First-principles data

Formula	Space group	System	Theory	Remark	Result	expt.
CdCu2SiSe2Te2	Fmm2, No. 42	-	TM	-	hole mass (harmonic mean over directions) 0.249 m_e	-
SnHfTe4	P-3m1, No. 164	at 4 GPa	BEEF-vdW	-	volume 29.4 Å³/atom	-
ZrTiSnS6	P3m1	-	DFT-LDA	-	hole mass (harmonic mean over directions) 0.797 m_e	-
WNiSe4	P2/c, No. 13	+0.75% uniaxial strain along [100]	GGA-PBEsol	-	density of states within about 0.4 eV of the Fermi level 0.625 states/eV per atom; energy relative to the unstrained cell 0.298 meV/atom; uniaxial stress, positive in tension 0.689 GPa	-
ruthenium monophosphide	Pnma, No. 62	-	SevenNet-0 (machine-learned potential)	-	energy of formation -0.60 eV/atom	-
Ag5ZrMg4	P4/mmm, No. 123	-0.5% biaxial strain in the (110) plane	DFT-LDA	-	density of states within about 0.2 eV of the Fermi level 0.482 states/eV per atom	-
TiNb3C2Ge2	P3m1, No. 156	-	GGA-PBEsol	-	energy of formation -0.70 eV/atom	-
MgRbCsI4	Cmmm, No. 65	-	r²SCAN+rVV10	-	hole mass (harmonic mean over directions) 1.173 m_e	-
NbNa3S2Se2	Cmm2, No. 35	on the lattice of Ag3NbS2Se2	HSE	-	calculated smallest direct gap 3.488 eV	-
bismuth niobate	I41/a, No. 88	-	HSE	-	volume 13.3 Å³/atom	BiNbO4 (P-1): volume 13.55 Å³/atom (diffraction)
Zn3Ga2RuSc3	P-62m, No. 189	-	r²SCAN+SOC	-	energy of formation -0.48 eV/atom	-
Lu2PN2	I4/mmm, No. 139	-	MACE-MPA-0 (machine-learned potential)	-	energy of formation -0.80 eV/atom	-
AlZnCo2Rh2Ti2	P-4m2, No. 115	P-4m2 order with 67% unlike pairs	MS-B86bl	doubtful: it includes the strain energy of another functional's geometry	energy relative to the P-4m2 order with 100% unlike pairs 64.42 meV/atom	-
ZrHf3O8	P-1, No. 2	-	B3LYP	-	calculated band gap 5.24 eV	-
α-tetrathiafulvalene (C6H4S4)	-	+0.5% biaxial strain in the (001) plane	rVV10	-	hole mass (harmonic mean over directions) 2.124 m_e	-
CrNb2Ta3C6	P3m1, No. 156	-	rSCAN	-	density of states within about 0.4 eV of the Fermi level 0.307 states/eV per atom; spin polarisation near the Fermi level -1.92 %; largest spin moment on one atom 2.475 μB	-
C12H8O4S4	C2221, No. 20	+2.4% biaxial strain in the (001) plane	sX-LDA	-	calculated band gap 1.99 eV	-
WMoBa6O12	R-3, No. 148	+2% biaxial strain in the (10-10) plane	r²SCAN	doubtful	mean electron mass 1.67 m_e	-
Cu4Fe2SeS3	Cm, No. 8	on the lattice of Fe2Pd4SeS3	r²SCAN	-	density of states within about 0.2 eV of the Fermi level 0.483 states/eV per atom	-
Ni12Ta2Si7	P-3, No. 147	-	r²SCAN+rVV10	-	volume 11.7 Å³/atom	-
AlRu5Nb2	Pmmm, No. 47	-	GGA-PBEsol	-	volume 14.4 Å³/atom	-
AlInCu2S2Se2	P1, No. 1	at 3 GPa	r²SCAN	-	calculated smallest direct gap 1.092 eV	-
Ga5Ni2Pt2Ru	P4mm, No. 99	at 6 GPa	SevenNet-l3i5 (machine-learned potential)	-	volume 13.4 Å³/atom	-
GaAuS2	I-42d, No. 122	-	TASK	-	onset of strong absorption (10 per μm) 2.675 eV; reflectance at 589 nm 23.10 %; refractive index at 589 nm 2.829; extinction coefficient at 589 nm 0.231; refractive index at 193 nm 2.588; extinction coefficient at 193 nm 1.213	-
CaCoNiGe2	I-4m2	-	PBEsol+SOC	-	density of states within about 0.2 eV of the Fermi level 0.655 states/eV per atom; largest spin moment on one atom 0.542 μB; largest orbital moment on one atom, in size 0.043 μB	-
Ba4Se3	R-3m, No. 166	-	r²SCAN	-	bulk modulus 27 GPa	-
BeNaAs	P63/mmc, No. 194	-	GGA-PBEsol	-	volume 18.5 Å³/atom	volume 18.85 Å³/atom (diffraction)
C20Br14N4	P-1, No. 2	at 3 GPa	r²SCAN+D3(BJ)	-	volume 16.6 Å³/atom	-
ScHfIn4	F-43m	-	LAK	-	reflectance at 589 nm 61.83 %; refractive index at 589 nm 4.171; extinction coefficient at 589 nm 4.120; refractive index at 193 nm 0.690; extinction coefficient at 193 nm 2.567	-
AgPd4	R-3m, No. 166	+1% uniaxial strain along [11-20]	r²SCAN	-	lattice constant c 34.35 Å; density 11.49 g/cm³; mean distance to the nearest neighbour 2.772 Å; shortest distance from Pd to its first shell of neighbours 2.769 Å; longest distance from Pd to its first shell of neighbours 2.840 Å; mean transverse strain -0.366 %	-
B2 MoW	Pm-3m	-	HSE12s	-	volume 15.5 Å³/atom	-
W4Ta3Mo9	Pm-3m	+2.4% biaxial strain in the (110) plane, other dimensions held	GGA-PBEsol	-	density of states within about 0.4 eV of the Fermi level 0.480 states/eV per atom; energy relative to the unstrained cell 32.35 meV/atom; mean in-plane stress, positive in tension 13.38 GPa	-